Calculated properties

1. V4Rh7Ga4 (P-43m): r²SCAN calculated band gap 0.00 eV
2. AmTe (Fm-3m): r²SCAN+rVV10 volume 33.0 Å³ per atom
3. O8Ra4SrU (#5): r²SCAN formation energy -3.06 eV per atom
4. SbTeBr (P3m1): r²SCAN+rVV10 formation energy -0.39 eV per atom
5. KFe2S4 (I4/m): r²SCAN+rVV10 density 2.94 g/cm³, energy above competing phases 127 meV/atom, cohesive energy 4.00 eV/atom, states at Fermi level 0.52 per eV per atom
6. MoSTe (#119): r²SCAN+D4 volume 22.4 Å³ per atom
7. wolframite-type MnMoO4 (#13): a Pourbaix diagram (r²SCAN+U, with tabulated energies of ions and oxides) largest share of its atoms other than O and H that dissolve or leave as gas at pH 0 from 1.23 to 1.8 V 100 %, volume of the solids with oxygen that it turns into where it is least stable at pH 0 from 1.23 to 1.8 V, over its own 0.0, largest driving force to decompose in water at pH 0 from 1.23 to 1.8 V 0.39 eV per atom
8. Mg2Sn5 (I-4m2): r²SCAN formation energy 0.06 eV per atom
9. Ac2AgCd (Fm-3m): r²SCAN density 8.63 g/cm³, energy above competing phases 14 meV/atom, cohesive energy 3.04 eV/atom, states at Fermi level 0.70 per eV per atom
10. BaMn3O4 (#40): r²SCAN+U calculated least direct gap 1.41 eV
11. N2RuSr (#123): r²SCAN calculated band gap 0.00 eV
12. KScSe2 (#166): DD-r²SCANH with spin-orbit coupling calculated band gap 2.59 eV
13. Ir2Se2BrCl (Pmc21): r²SCAN+rVV10 volume 22.1 Å³ per atom
14. BCo3 (#62), double counting: fixed, kelvin: 600: PBEsol+DMFT at 600 K with a fixed double counting magnetic ions' share of the states at the poorer edge of the gap by DMFT, taken as 0 if there is no gap or a wide band sets it 0.0 %
15. Cs2HfO3 (Cmcm): r²SCANh calculated band gap 5.37 eV
16. Al2Cl4HgTe2 (#4): r²SCAN+D4 density 4.01 g/cm³, energy above competing phases 71 meV/atom
17. C2Na2O6Zn (#148): r²SCAN shear modulus 37 GPa, Young's modulus 96 GPa
18. AlNbRe2 (#225), spin-restricted: r²SCAN volume 15.2 Å³ per atom
19. Mg2TeO5 (C2/c): r²SCAN calculated band gap 3.27 eV
20. FePS (P213): PBE volume 13.8 Å³ per atom
21. BiU (#221): PBE largest atomic moment 2.60 μB, magnetisation 0.62 T, size of the spin polarisation at Fermi level 86 %, lead of parallel spins over the best other order 81 meV per magnetic atom [experimental value: BiU (Fm-3m): ordered moment 3 μB (for U, neutron diffraction)]
22. FeLi3Ni2O6 (#12): r²SCAN volume 8.6 Å³ per atom
23. RbLiHfF6 (Cmcm): r²SCAN density 4.62 g/cm³, energy above competing phases 63 meV/atom, cohesive energy 5.19 eV/atom
24. F6Li2Pt (#162): r²SCAN+rVV10 formation energy -2.31 eV per atom
25. HfMnO3 (#62): r²SCAN+U density 7.95 g/cm³, energy above competing phases 40 meV/atom
26. EuCd(CO3)2 (R-3): r²SCAN volume 12.8 Å³ per atom
27. Li2CO3 (P63/mcm): PBE0 calculated least direct gap 7.19 eV, density 2.53 g/cm³, energy above competing phases 70 meV/atom [experimental value: Li2CO3 (C2/c): optical gap 7.5 eV (roughly, between 7.1 and 7.6 eV by the onset's assumed shape, at 295 K, by reflection electron energy loss spectroscopy); Li2CO3 (monoclinic, C2/c): density 2.11 g/cm³]
28. Mn2NaO6Pr (#44): a study of an altermagnet's splitting in HSE06 (with r²SCAN's k-mesh correction) (remark: from a coarse k-mesh) mean altermagnetic splitting in HSE06 0.034 eV
29. CuF6GaK (#113): constrained RPA (on PBEsol's bands without spin) repulsion U in the frontier d bands by constrained RPA 8.0 eV, Hund's coupling J in the frontier d bands by constrained RPA 0.60 eV, ratio U/W of the frontier d bands by constrained RPA 2.43, ratio of the cost of moving an electron between two ions to its orbitals' spread by hopping 3.25
30. GdAu2Cd (Fm-3m): r²SCAN largest atomic moment 7.10 μB, magnetisation 1.01 T, size of the spin polarisation at Fermi level 9 %, lead of parallel spins over the best other order 5 meV per magnetic atom
31. L-FOSb (#62): r²SCAN+rVV10 lowest optical vibration at Γ 44 cm⁻¹, highest vibration at Γ, with the longitudinal shift 664 cm⁻¹
32. Li2TiSiO5 (P-1), no spin: r²SCAN+U calculated band gap 4.10 eV